First-principles data

Q: What does r²SCAN+rVV10 give for CdInBiTe (#10)?
A: The E_f is -0.19 eV atom⁻¹.

Q: What does r²SCAN+rVV10 give for Cr2SnBi4 (#164)?
A: The E_f is 0.06 eV atom⁻¹.

Q: What does r²SCAN give for K2NbAs2 (Ibam)?
A: The E_f is -0.66 eV atom⁻¹.

Task: estimate the PBEsol result for Mo9Ge (#12).
Answer: E_f -0.03 eV atom⁻¹

Q: What does r²SCAN give for Nb8Si (Cmcm)?
A: The E_f is -0.17 eV atom⁻¹.

Q: What does r²SCAN+rVV10 give for Lu2SnO4 (#15)?
A: The E_f is -3.08 eV atom⁻¹.

Task: estimate the r²SCAN result for Li4Hg2O3 (#123).
Answer: E_f -1.45 eV atom⁻¹

Q: What does r²SCAN+U give for Ba2Fe6O11 (#150)?
A: The E_f is -1.97 eV atom⁻¹.

Task: estimate the r²SCAN+U result for Cu4Fe7In12TiO33 (#174).
Answer: E_f -1.78 eV atom⁻¹

Task: estimate the r²SCAN result for CuIn2GeO6 (#11).
Answer: E_f -1.60 eV atom⁻¹

Task: estimate the r²SCAN+rVV10 result for Tl4SnS3 (#8).
Answer: E_f -0.42 eV atom⁻¹

As measured, CoO (Fm-3m) has a formation enthalpy of -237.9 kJ/mol.
Q: What does r²SCAN+U give for CoO (#136)?
A: The E_f is -1.20 eV atom⁻¹.